formula; symmetry; system; functional; remark; result; experimental value
CNb₃S₂; P3̄m1; pressure: 6 GPa; DFT (PBE); -; mean density of states in a window of roughly ±0.4 eV centred on EF 0.680 states/eV per atom; -
Cu2CoSnS4; Fmm2; +3% uniaxial strain along [001], other dimensions held; DFT (PBEsol); -; "maximum site-projected spin moment 1.876 Bohr magnetons; strain energy 4.538 meV per atom; σ_uniaxial (tensile > 0) 2.952 GPa"; -
Pb₂S₃Sn; I4/mmm; -; DFT (PBE); doubtful: the gap is so narrow that the bands may be crossed or inverted; calculated band gap 0.1 eV; -
Ge₂O₈ScTa; I4̄; -; MACE-MPA-0 (machine-learned potential); -; "second-order elastic constant C44 54.57 GPa; νH 0.327; aggregate compressional wave velocity VP 6.768 km/s; polycrystalline transverse sound velocity 3.429 km/s; θD from elastic constants 525.3 K"; -
beta-tritin tetranitride; P6₃/m; biaxially strained by +1% in the (0001) plane; PET-MAD-S 1.6 (machine-learned potential); -; frequency of the lowest Γ-point optical mode (negative values denote imaginary frequencies) 58.92 cm-1; -
ordered Si₀.₅Ge₂.₅N₄; I4̄; -; PET-OMAD-S (machine-learned potential); -; volume 11 Å^3/atom; -
anhydrite (CaSO4); Cmcm; -; DFT (PBEsol); -; me* 0.52 mₑ; -
HfN₂W; P6̄; -; DFT (PBEsol); -; formation enthalpy -1.2 eV/atom; -
Fe₂GeS₂Se; Pc; under uniaxial strain of -1.6% in the [001] direction; DFT (PBEsol); -; me* 1.20 mₑ; -
BiNbO₆Sr₂; Amm2; -; MACE-MPA-0 (machine-learned potential); -; volume 24 Å^3/atom; -
CSTl₂V; P6̄m2; -; DFT (PBE); -; calculated band gap 0.0 eV; -
GeN₂OSi; Cc; biaxially strained by +0.5% in the (100) plane; DFT-LDA; -; me* 0.47 mₑ; -
As₄HfNb; Cm; -; DFT (PBEsol); -; calculated band gap 0.0 eV; -
As₃In₆P₂Sb; P3m1; -; DFT (PBEsol); -; mean density of states in a window of roughly ±0.4 eV centred on EF 0.452 states/eV per atom; -
AlCInO; P6₃mc; -; DFT (PBE); -; calculated band gap 0.3 eV; -
thallium gallium selenide; I222; under uniaxial strain of +3% in the [010] direction; PET-OMat-S (machine-learned potential); -; volume 28 Å^3/atom; unstrained TlGaSe2 (I4/mcm): volume = 26.01 Å³/atom (diffraction)
Br₁₂HfWZr₂; R3̄m; -; DFT (PBEsol); -; volume 35 Å^3/atom; -
SbIn2Bi3; P-6m2; -; DFT (PBE); -; formation enthalpy 0.1 eV/atom; -
CoRh; P6̄m2; -; MS2; doubtful: it includes the strain energy of another functional's geometry; formation enthalpy 0.1 eV/atom; -
cupric selenide; P6₃/mmc; NiAs-type input structure; PBE+D3(BJ); -; volume 16 Å^3/atom; -
MnFePd6; Fm-3m; -; r2SCAN meta-GGA; -; net magnetization 1.2 μB per atom; -
ordered ZnS₀.₈₇₅Se₀.₁₂₅; P3m1; under uniaxial strain of +3% in the [0001] direction; DFT (PBE); -; calculated minimum vertical band gap 1.598 eV; -
Ca2GeO4; P21/c; -; RPBE; doubtful: it includes the strain energy of another functional's geometry; formation enthalpy -2.4 eV/atom; -
germanium(II) selenide; -; two-dimensional crystal, under an in-plane biaxial strain of +2%; PET-OMAD-S (machine-learned potential); without LO-TO splitting; highest phonon wavenumber at q = 0 (without LO–TO splitting) 236 cm-1; -
CaAgPO4; Cmcm; -; HSE06@PBE; -; calculated minimum vertical band gap 4.803 eV; -
Rb₃Sr; Pm3̄m; -; optB88-vdW; -; formation enthalpy 0.1 eV/atom; -
N₂OZr₂; Pnma; -; r2SCAN meta-GGA; doubtful: it includes the strain energy of another functional's geometry; relative total energy (Pm phase taken as zero) -27.83 meV per atom; -
BaOSeZn; Pm; biaxially strained by +3% in the (001) plane; HSE03; -; calculated minimum vertical band gap 1.895 eV; -
titanium orthosilicate; C2; (001) in-plane biaxial strain of +1.5%, no out-of-plane cell relaxation; PET-OMat-S (machine-learned potential); -; "strain energy 7.139 meV per atom; average in-plane stress (tensile positive) 3.547 GPa"; -
Co2Cu; P-3m1; -1% biaxial strain in the (0001) plane; MEAM (force field); -; volume 11 Å^3/atom; -
ordered Mg₀.₂₅Hg₀.₅Zn₀.₂₅Se; P4̄m2; -; DFT (PBE); doubtful: it includes the strain energy of another functional's geometry; ΔE vs. Pmm2 order -0.080 meV per atom; -
V3Mn3Sn2; Pm; at 5 GPa; r2SCAN meta-GGA; doubtful; "mean density of states in a window of roughly ±0.2 eV centred on EF 0.663 states/eV per atom; degree of spin polarisation around EF 11.75 %; maximum site-projected spin moment 2.662 Bohr magnetons"; -